Ba$_{2}$SnO$_{4}$, (001) slab, about 13 Å thick, with Sr for the outermost Ba | HSE | electron affinity χ: 1.39 eV
GaAl$_{3}$PAs$_{3}$ [R3m, #160], substitutional Zn on the Ga site, 1 in 4 | GGA-PBEsol (remark: doubtful: it includes the strain energy of another functional's geometry) | energy of substitution: 0.94 eV
CoAg [P$\bar{6}$m2, #187] | DFT-LDA | density of electronic states g(E) within roughly 0.2 eV on either side of the Fermi level: 1.251 states/eV per atom | Fermi-surface average of v$_{F}$: 2.856 10⁵ m/s | spin polarisation near the Fermi level: -76.94 % | largest atomic spin magnetic moment: 1.827 μ_B
Sn$_{2}$SiGe$_{3}$(010) surface [Cm, #8], 6.3 Å film, hydrogen-capped | GGA-PBEsol | excess energy per unit surface area vs. the bulk and free H$_{2}$ molecules: 0.358 J/m²
TiAl2, (001) film, about 12 Å thick, with Ga for the outermost Al | GGA-PBEsol | density of electronic states g(E) within roughly 0.2 eV on either side of the Fermi level: 0.469 states/eV per atom
WAs(110) surface [I4$_{1}$md, #109], 5.9 Å film | DFT-LDA | WF: 4.74 eV
In2Ga4As5Sb [P3m1], neutral In vacancy (next to 4 As), 36-atom cell | r²SCAN (remark: doubtful: the moment doesn't fit the electron count, so bands are partly filled on this k-mesh) | net spin magnetic moment per cell: 0.779 μ_B | largest atomic spin magnetic moment: 0.230 μ_B
CSi$_{7}$(11$\bar{2}$0) surface [P3m1, #156], 9.1 Å film | GGA-PBE | ionisation energy: 4.93 eV
Al$_{4}$PAs$_{2}$Sb [P3m1, #156] | GGA-PBE | lowest q = 0 optical phonon frequency ν$_{opt}$ (minus sign if imaginary): 47.51 1/cm
Al$_{2}$PAs(11$\bar{2}$0) surface [R3m, #160], 5.9 Å film | DFT-LDA | electron affinity χ: 5.36 eV
SnSi [P6$_{3}$mc, #186] | GFN1-xTB (tight binding) | maximum phonon frequency at Γ (simulation cell): 361.9 1/cm | ΔH$_{mix}$ from the P63/mmc end members Si and Sn: 220.0 meV/atom
tetragonal ZrOS [P4/nmm], neutral O vacancy, 24-atom cell, from the pure elements | GGA-PBE | formation energy: 4.33 eV
hexagonal ReB$_{2}$, substitutional P on the B site, 1 in 16 | TPSS | density of electronic states g(E) within roughly 0.4 eV on either side of the Fermi level: 0.171 states/eV per atom
SnPbSi$_{2}$O$_{8}$ [Pm, #6] | GGA-PBEsol | electron effective mass: 0.29 mₑ
VTaC$_{2}$ [P4/mmm, #123], neutral C monovacancy (next to 4 Ta and 2 V), 32-atom cell | GGA-PBEsol | density of electronic states g(E) within roughly 0.4 eV on either side of the Fermi level: 0.553 states/eV per atom
AlCu [P-6m2], (11-20) surface, 8.3 Å film | GGA-PBEsol | density of electronic states g(E) within roughly 0.2 eV on either side of the Fermi level: 0.367 states/eV per atom
MgZnLa$_{4}$O$_{8}$ [Cmmm, #65] | GGA-PBEsol (remark: doubtful: the cell and its end members may not have kept one structure) | alloy formation enthalpy from the I4/mmm parent compounds MgLa$_{2}$O$_{4}$ and ZnLa$_{2}$O$_{4}$: -0.116 meV/atom
NaLiSrGeS$_{4}$ [I$\bar{4}$, #82] | GW (G0W0 from PBE) | calculated E$_{g}$: 4.05 eV
Zr6CN3 [R3], neutral N vacancy (site 2 of 3), 30-atom cell, from the pure elements | PET-OMat-S (machine-learned potential) | formation energy: 3.75 eV
W$_{2}$MoS$_{6}$ [Cm, #8], 2D sheet, 1 layer | GLLB-SC | calculated direct band gap: 2.477 eV
r-BN [R3m, #160], 2D sheet, 4 layers | rev-vdW-DF2 (remark: doubtful) | ionisation energy: 5.62 eV
HfNb3O8 [Pmmm] | r²SCAN | calculated E$_{g}$: 0.00 eV
Si$_{2}$Ge$_{2}$H, 2D sheet, with F for the outermost H | HSE06@PBE | electron affinity χ: 6.35 eV
Hf$_{2}$TiC$_{3}$(010) surface [Immm, #71], 9.0 Å film | WC | density of electronic states g(E) within roughly 0.2 eV on either side of the Fermi level: 0.163 states/eV per atom
Pd$_{3}$PtSiGe$_{3}$ [Imm2, #44] | r²SCAN | density of electronic states g(E) within roughly 0.4 eV on either side of the Fermi level: 0.224 states/eV per atom | alloy formation enthalpy from the I4mm parent compounds Pd$_{4}$SiGe$_{3}$ and Pt$_{4}$SiGe$_{3}$: -3.563 meV/atom
Ge$_{2}$SSe [Pmc2$_{1}$, #26], 2D sheet, 2 layers | PBE0@PBE | calculated direct band gap: 2.476 eV [observed: bulk Ge2SSe (alloy, Pnma): smallest direct gap = 1.38 eV (polarised absorption and photoreflectance)]
anatase-type ZrO$_{2}$(110) surface [I4$_{1}$/amd, #141], 4.3 Å film | GGA-PBE | calculated direct band gap: 2.746 eV [observed: bulk ZrO2 (monoclinic, P21/c): smallest direct gap = 5.3 eV (electron energy loss spectroscopy)]
LaTe, (001) film, about 10 Å thick | WC | WF: 2.75 eV
IrPtGeSi [Pmn2$_{1}$, #31] | MACE-MPA-0 (machine-learned potential) | lowest q = 0 optical phonon frequency ν$_{opt}$ (minus sign if imaginary): 55.59 1/cm
TiSiC2 [P63mc] | GGA-PBEsol | direction-averaged hole mass m$_{h}$ (harmonic mean): 0.694 mₑ | shear modulus (VRH average): 76.35 GPa | aggregate Young's modulus Y (VRH): 201.6 GPa | single-crystal elastic constant C11: 344.4 GPa | single-crystal elastic constant C12: 124.8 GPa
Hf$_{3}$ZrN$_{4}$ [Pm$\bar{3}$m, #221], substitutional C on the N site (next to 4 Hf and 2 Zr), 1 in 16 | r²SCAN (remark: doubtful) | energy of substitution: 1.19 eV
Zn$_{3}$S$_{2}$Se [P3m1, #156], neutral Se monovacancy (site 2 of 2), 36-atom cell, from the pure elements | r²SCAN | formation energy: 3.73 eV